{"formula": "In2Pb3O5Se", "sg": "P4/mmm, No. 123", "xc": "GGA-PBEsol", "frequency of the lowest Γ-point optical mode (negative values denote imaginary frequencies) [1/cm]": -156.5}
{"formula": "AlIrHfMg", "sg": "F-43m, No. 216", "xc": "BEEF-vdW", "E_f [eV atom⁻¹]": -0.61}
{"formula": "coesite (SiO2)", "sg": "C2/c", "case": "+2.4% biaxial strain in the (100) plane", "xc": "GGA-PBEsol", "average volume per atom [Å³/atom]": 12.0, "expt.": "unstrained SiO2 (C2/c): volume = 12.71 Å³/atom (diffraction)"}
{"formula": "Sn2CuAg", "sg": "P4/mmm, No. 123", "xc": "HSE06", "theoretical VBM–CBM gap [eV]": 0.00}
{"formula": "TiZrHfS6", "sg": "P3m1, No. 156", "xc": "rVV10", "remark": "without LO-TO splitting", "top zone-centre optical mode [1/cm]": 346}
{"formula": "RbIF2", "sg": "P63/mmc", "case": "on the lattice of CsIF2", "xc": "r²SCAN+D3(BJ)", "theoretical VBM–CBM gap [eV]": 2.83}
{"formula": "Mg2GeSiP4", "sg": "I-4", "xc": "LDA", "theoretical VBM–CBM gap [eV]": 1.33}
{"formula": "AlLuB2O6", "sg": "R-3, No. 148", "xc": "r²SCAN+D3(BJ)-ATM", "electron band mass [mₑ]": 1.35}